When GaIrRuHf [F-43m, No. 216] is calculated with rSCAN, the DOS near EF (about ±0.2 eV) is 0.079 states/eV per atom.
We ran TASK on Si4C3Ge [P-43m, No. 215] (external pressure of 4 GPa) and found that its DOS near EF (about ±0.2 eV) is 0.114 states/eV per atom.
When Cu7Pd [Fm-3m, No. 225] is calculated with HISS, the DOS near EF (about ±0.2 eV) is 0.170 states/eV per atom.
We ran HSE06 hybrid DFT on Zn2Pt2Si [P-3m1, No. 164] (keeping the Pt2Zn2Ge lattice) and found that its DOS near EF (about ±0.2 eV) is 0.281 states/eV per atom.
When LaAuSn [P63mc] (+2% biaxial strain in the (0001) plane, other dimensions held) is calculated with HSE06 hybrid DFT (remark: doubtful: the average over energy may be far from the value at the Fermi level itself, and can even change the other way), the DOS near EF (about ±0.2 eV) is 0.190 states/eV per atom.
When ScTa5 [Cmmm] (on the lattice of ScMo5) is calculated with vdW-DF-cx, the DOS near EF (about ±0.2 eV) is 1.387 states/eV per atom.
We ran DFT (PBEsol) on La2Ge2Se [R-3m] (at 8 GPa) and found that its DOS near EF (about ±0.2 eV) is 0.332 states/eV per atom.
When Y3InS [Pm-3m] is calculated with r2SCAN meta-GGA, the DOS near EF (about ±0.2 eV) is 0.474 states/eV per atom, the isotropically averaged Drude plasma energy is 3.140 eV and the orientationally averaged ρλ figure of merit is 24.38 10⁻¹⁶ Ω m².
When cubic perovskite calcium ferrate(IV) (keeping the SrFeO3 lattice) is calculated with rSCAN, the DOS near EF (about ±0.2 eV) is 0.163 states/eV per atom, the degree of spin polarisation around EF is 16.67 % and the maximum local spin moment is 3.370 Bohr magnetons. In the lab, CaFeO3 (Pnma) shows an ordered moment of 3.5 μB (for Fe, the larger of two Fe moments, in a spiral model, at 15 K, by neutron diffraction, on a powder).
We ran r2SCAN meta-GGA on ZnIr2Mo [P4/mmm, No. 123] and found that its DOS near EF (about ±0.2 eV) is 0.487 states/eV per atom and its mean Fermi velocity ⟨vF⟩ is 6.568 10⁵ m/s.
We ran r2SCAN meta-GGA on V3C4 [Immm, No. 71] and found that its DOS near EF (about ±0.2 eV) is 0.557 states/eV per atom.
When Cu2Pd3Ge [Cmmm, No. 65] is calculated with HSE06 hybrid DFT, the DOS near EF (about ±0.2 eV) is 0.206 states/eV per atom.
We ran rev-vdW-DF2 on Ga3InBa [I-4m2, No. 119] (+2% equibiaxial strain in (001)) and found that its DOS near EF (about ±0.2 eV) is 0.302 states/eV per atom, its strain energy is 4.000 meV atom⁻¹ and its half-trace of the in-plane stress tensor (compression negative) is 1.284 GPa.
When MoRh2Al [P4/mmm] is calculated with r2SCAN meta-GGA (remark: doubtful: the average over energy may be far from the value at the Fermi level itself, and can even change the other way), the DOS near EF (about ±0.2 eV) is 0.337 states/eV per atom and the mean Fermi velocity ⟨vF⟩ is 5.732 10⁵ m/s.
When 2H-niobium disulphide (+3% [11-20] uniaxial strain) is calculated with r2SCAN+D3(BJ), the DOS near EF (about ±0.2 eV) is 0.909 states/eV per atom, the strain energy is 8.242 meV atom⁻¹ and the σ (uniaxial, tension positive) is 4.403 GPa.
When phi-AgIn2 [I4/mcm] is calculated with HSE06 hybrid DFT, the DOS near EF (about ±0.2 eV) is 0.327 states/eV per atom.